According to hybrid DFT (HSE06), monoclinic La2N2S (C2/c) has a magnetic moment per atom of 0.00 μB/atom.
At the DFT (r2SCAN) level, the (100) surface of ZnMnGeO4 (Pnma) shows an ionization energy of 4.17 eV.
According to hybrid DFT (HSE06), rhombohedral K2Ta4O11 (R-3c) has a calculated band gap Eg of 4.89 eV.
At the DFT (r2SCAN) level, Cu2CdSnTe3S (Cm) shows a formation energy of -0.32 eV/atom.
At the DFT (r2SCAN) level, a chlorine interstitial defect in tetragonal Zr3SiO8 (I-42m) shows a net spin moment change of the simulation cell after inserting one chlorine atom of 1 Bohr magnetons.
At the DFT (r2SCAN) level, tetragonal CaY2S2F4 (I4/mmm) shows a volumetric mass density of 4.33 g/cm³, an energy relative to competing phases of 8 meV/atom and an atomisation energy per atom of 5.83 eV/atom.
At the DFT (r2SCAN) level, the (001) monoclinic BaSn3S4 surface (Pm) shows a γ_surf of 0.38 J m-2.
According to r2SCAN+rVV10, orthorhombic Ba2ZnSe3 (Pnma) has a volumetric mass density of 5.42 g/cm³, an energy relative to competing phases of -17 meV/atom and an atomisation energy per atom of 4.26 eV/atom.
At the DFT (r2SCAN) level, the (100) orthorhombic Ca3InP3 surface (Pnma) shows a γ_surf of 0.61 J m-2.
At the DFT (r2SCAN) level, cubic Co8Al16B (F-43m) (NM calculation) shows a formation energy of -0.38 eV/atom.
At the DFT (r2SCAN) level, a dilute Si dopant in orthorhombic HfTi4N6 (Cmcm) shows an enthalpy of solution of Si substituting for N of 3.62 eV, a N-site substitutional solution enthalpy of Si at solute saturation of 6.61 eV and a Si_N defect relaxation volume ΔV_rel of 6.7 Å³.
At the DFT (r2SCAN) level, tetragonal UPtGa5 (P4/mmm) shows a highest magnetic moment on any atom of 2.18 Bohr magnetons, a magnetisation μ0M of 0.00 T, a magnitude of the spin polarisation P at the Fermi energy of 0.00 % and a magnetic energy difference ΔE = E_other − EFM (lowest-energy other order) of -88 meV per magnetic atom. Experiment gives it an ordered moment of 0.25 μB (for U).
According to DFT (r2SCAN), KYMnWO6 (P21) has a bulk modulus of 110 GPa.
At the DFT (r2SCAN) level, monoclinic ScTi2N2 (C2/m) shows a volumetric mass density of 4.64 g/cm³, an energy relative to competing phases of 119 meV/atom, an atomisation energy per atom of 6.21 eV/atom and a N(EF) of 0.37 per eV per atom.
At the a search for surface states (r2SCAN) level, monoclinic Bi2Te2O7 (C2/m) shows a calculated extent of unoccupied surface states into the band gap of 0.02 eV, a calculated extension of filled surface states into the gap from the valence band edge of 0.00 eV and a calculated energy range of the band gap covered by surface states of 0.02 eV.
At the hybrid DFT (HSE06) level, trigonal CdSb4Te7 (P-3m1) shows a calculated min. direct gap of 0.32 eV and a calculated energy gap including spin-orbit interaction of 0.08 eV.
At the r2SCAN+rVV10 level, tetragonal ordered Cd0.25Zn0.75S (I-42m) shows a volumetric mass density of 4.39 g/cm³, an energy relative to competing phases of 10 meV/atom and an atomisation energy per atom of 3.25 eV/atom.
According to DFT (r2SCAN), tetragonal Pr4Cu3Bi8 (P-42m) has a formation energy of -0.63 eV/atom.
At the a hydrogen-like model (on r2SCAN+rVV10's band mass) level, gallium replacing silicon in monoclinic Ag2HgSiTe2Se2 (C2) (remark: a hydrogen-like estimate) shows an acceptor CTL w.r.t. VBM of 0.03 eV and a deepest defect energy level (above the VBM or below the CBM, whichever is closer) of 0.03 eV.
According to DFT (r2SCAN), Ca2Pt3O8 (R-3m) has a volume per atom of 13.2 Å³ per atom. Measurements on it find a volume of 13.13 Å³/atom (diffraction).
According to DFT (r2SCAN), BaMg3Ga (I4mm) has a volume per atom of 28.7 Å³ per atom.
At the hybrid DFT (HSE06) level, monoclinic RbTaO3 (C2/m) shows a calculated min. direct gap of 5.26 eV.
According to HSE06, as a correction to r2SCAN+rVV10, the (001) orthorhombic K2SnTe3 surface (Cmce) (remark: about 0.4 eV less on a face of like energy) has an ionization energy (HSE06) of 5.74 eV and a depth of the HSE06 conduction band minimum below the vacuum level of 4.10 eV.
According to DFT (r2SCAN), tetragonal La5Cu4As4O4Cl2 (I4/mmm) has a volume per atom of 18.6 Å³ per atom.